Computed values

According to r2SCAN, a 2D slab of HfPtS2Te2 has a density of states within about 0.2 eV of the Fermi level of 0.217 states/eV per atom.

At the LDA level, a 2D slab of ZrS2 (+0.75% in-plane biaxial strain) shows an ionization energy of 6.54 eV.

According to r2SCAN, NiCo2Se4 (Fd-3m) has a volume of 16.9 Å³/atom.

According to SevenNet-l3i5 (machine-learned potential), ordered AlP0.625As0.375 (Pm, #6) has a formation energy of -0.58 eV/atom.

At the LDA level, Cu2WS2Se2 (Fmm2) shows a calculated band gap of 1.10 eV.

According to PBEsol, Ag5CuSn6 (P-3m1) has a formation energy of -0.02 eV/atom.

At the PBEsol level, BaSrZr2O6 (Pmm2) (+0.75% biaxial strain in the (001) plane) shows a mean electron effective mass of 0.52 m_e.

At the GW (G₀W₀@PBE) level, TiO2-II (-1.5% [001] uniaxial strain) shows a calculated band gap of 4.19 eV. When TiO2 (Pbcn) is measured, the optical gap is 3.18 eV (nanostructure, roughly, taken as an indirect gap, at an unstated temperature, by EELS and diffuse reflectance, on a nanocrystalline powder).

According to r2SCAN, HfTiV2O8 (C222) (on the lattice of HfTiZr2O8) has a largest spin moment on one atom of 0.956 μB.

At the PBE level, TiSiO4 (C2, #5) (pressurized to 12 GPa) shows a lattice constant a of 4.347 Å, a lattice constant b of 8.890 Å, a lattice constant c of 7.863 Å, a density of 3.068 g/cm³, a mean distance to the nearest neighbour of 1.660 Å and a mean distance from the Ti site to its 4 nearest neighbours of 1.799 Å.

At the PBEsol level, ScCo6InN2 (P4/mmm) shows a volume of 10.9 Å³/atom.

According to r2SCAN, Ge2BiSbS5 (Cm) (-1.5% uniaxial strain along [001]) has an energy relative to the unstrained cell of 1.111 meV/atom and a uniaxial stress, positive in tension of -0.900 GPa.

At the Stillinger-Weber (force field) level, Zn2Hg2S2TeSe (Pm, #6) (ε_biax = -0.5% in the (001) plane) shows an energy relative to the unstrained cell of 0.477 meV/atom and a mean in-plane stress, positive in tension of -0.581 GPa.

According to rev-vdW-DF2, HfTa2NbSi4 (Pmm2) has a density of states within about 0.2 eV of the Fermi level of 0.467 states/eV per atom.

According to SevenNet-0 (machine-learned potential), ScInAl2O6 (R3, #146) (-3% [0001] uniaxial strain) has a volume of 10.1 Å³/atom.

At the PBEsol level, BeY2As2Te (P-6m2, #187) (at the lattice parameters of BeLa2As2Te) shows a mean distance to the nearest neighbour of 2.589 Å and a mean distance from the Y site to its 3 nearest neighbours of 2.893 Å.